Calculated properties

- VOCl (vanadium(III) oxychloride), free-standing 2D crystal: r²SCAN max. atomic spin moment m_s 1.859 μB
- cubic perovskite SRO: HSEsol max. atomic spin moment m_s 1.537 μB; vs experiment: SrRuO3 (perovskite, Pnma): ordered moment 1.4 μB (for Ru, neutron diffraction)
- orthorhombic VCr₄SiC [Cmc2₁]: PBE max. atomic spin moment m_s 0.010 μB
- orthorhombic intermetallic LuVHg [Fmm2]: HSE06 max. atomic spin moment m_s 2.958 μB
- monoclinic barium cobalt iridium oxide Ba₃CoIrO₆ [C2/c]: r²SCAN max. atomic spin moment m_s 2.710 μB
- CrPS4, sheet: PBE max. atomic spin moment m_s 2.666 μB
- monoclinic barium lutetium manganese oxide BaLuMn₄O₇ [Cc]: r²SCAN max. atomic spin moment m_s 4.360 μB
- orthorhombic Ba₂AsVO₆ [Amm2]: HSE06 (remark: doubtful: the k-mesh, or the interpolation on it, may be too coarse) max. atomic spin moment m_s 0.543 μB
- VSn2PtS8, sheet, -0.8% biaxial strain in its plane: HSE06 max. atomic spin moment m_s 1.056 μB
- orthorhombic bismuth manganese gallium oxide Bi₂Mn₂Ga₂O₉ [Pbam]: PBE+U max. atomic spin moment m_s 3.840 μB
- thortveitite-type manganese pyrovanadate, under uniaxial strain of +1.5% in the [100] direction: r²SCAN max. atomic spin moment m_s 4.381 μB, energy difference ΔE with respect to the unstrained lattice 0.645 meV per atom, uniaxial stress (+ tensile, − compressive) 1.063 GPa; vs experiment: unstrained Mn2V2O7 (alpha, triclinic, P-1): ordered moment 5.19 μB (single crystal, for Mn, 4 K, single-crystal neutron diffraction refinement)
- rhombohedral nickel magnesium titanium oxide NiMgTi₂O₆ [R3]: PW91 max. atomic spin moment m_s 1.505 μB
- rhombohedral lanthanum ferrite [R3̄c], AFM, alternating (0001) planes: WC max. atomic spin moment m_s 3.797 μB; vs experiment: LaFeO3 (orthorhombic perovskite, Pnma): ordered moment 4.6 μB (for Fe)
- tetragonal nickel aluminum antimonide Ni₁₅Al₄Sb [P4/mmm]: PBE max. atomic spin moment m_s 0.000 μB
- Sr2Mg2NiF10 [C2/m]: r²SCAN max. atomic spin moment m_s 1.760 μB
- rhombohedral barium iron zirconium oxide BaFe₂ZrO₆ [R3]: LDA (VWN)+U max. atomic spin moment m_s 4.038 μB
- cubic SrCaFeNbO₆ [F4̄3m]: LAK (remark: not the ground state) max. atomic spin moment m_s 4.177 μB
- orthorhombic Cr₂SiO₄ (chromium(II) orthosilicate) [Fddd], under uniaxial strain of -1.5% in the [001] direction: PBE max. atomic spin moment m_s 2.627 μB, energy difference ΔE with respect to the unstrained lattice 1.720 meV per atom, uniaxial stress (+ tensile, − compressive) -3.158 GPa
- Rb2MnTe2 [Ibam], -2.25% biaxial strain in the (001) plane, other dimensions held: PBE max. atomic spin moment m_s 4.674 μB, energy difference ΔE with respect to the unstrained lattice 5.652 meV per atom, direction-averaged in-plane stress σ_ip (positive for tension) -1.066 GPa
- hexagonal YMn₆Sn₆ (Y166) [P6/mmm]: PBEsol max. atomic spin moment m_s 2.224 μB; vs experiment: ordered moment 2.26 μB (single crystal, for Mn, 3 K, saturation magnetization per Mn)
- tetragonal FeAs₂F₁₂ [I4̄2d]: PBE+U max. atomic spin moment m_s 3.810 μB
- tetragonal potassium nickel oxide K₂NiO₂ [I4/mmm], biaxially strained by -3.6% in the (001) plane, cell otherwise fixed: PBEsol max. atomic spin moment m_s 1.198 μB, energy difference ΔE with respect to the unstrained lattice 12.68 meV per atom, direction-averaged in-plane stress σ_ip (positive for tension) -2.992 GPa
- cubic barium manganese molybdenum oxide Ba₂MnMoO₆ [Fm3̄m], ε_biax = +3% in the (001) plane: PBEsol max. atomic spin moment m_s 3.834 μB, direction-averaged in-plane stress σ_ip (positive for tension) 3.157 GPa; vs experiment: unstrained Ba2MnMoO6 (Fm-3m): ordered moment 3.87 μB (for Mn, 1.5 K, neutron powder diffraction)
- rhombohedral manganese cadmium telluride MnCdTe₂ [R3m], AFM, alternating (101̄1) planes: PBEsol0 max. atomic spin moment m_s 4.420 μB
- cubic cobalt cadmium chromium oxide CoCdCr₄O₈ [F4̄3m]: mBJ (remark: not the ground state) max. atomic spin moment m_s 2.804 μB
- trigonal AgCrS₂ (silver chromium disulfide) [P3̄m1]: r²SCAN max. atomic spin moment m_s 2.877 μB; vs experiment: AgCrS2 (R3m): ordered moment 2.66 μB (for Cr, at 1.5 K, by neutron diffraction, on a powder)
- hexagonal indium manganese iron oxide In₂MnFeO₆ [P6̄m2], [0001], [11̄00] shear strain component = +2.25%: PBE max. atomic spin moment m_s 3.943 μB, energy difference ΔE with respect to the unstrained lattice 1.467 meV per atom, shearing stress (τ) 1.717 GPa
- monoclinic LiMnOF₃ [P2₁]: r²SCAN max. atomic spin moment m_s 2.900 μB
- cubic chromium rhodium oxide Cr₂Rh₂O₇ [Fd3̄m]: PBE+U max. atomic spin moment m_s 2.830 μB
- tetragonal cesium cobalt bromide Cs₃CoBr₅ [I4/mcm], ε_biax = +2% in the (001) plane: PBE max. atomic spin moment m_s 2.373 μB, energy difference ΔE with respect to the unstrained lattice 1.215 meV per atom, direction-averaged in-plane stress σ_ip (positive for tension) 0.229 GPa
- monoclinic lanthanum scandium iron oxide La₂ScFeO₆ [Pm]: PBEsol max. atomic spin moment m_s 3.444 μB
- orthorhombic potassium manganese fluoride KMn₂F₆ [Imma]: PBE+U max. atomic spin moment m_s 4.600 μB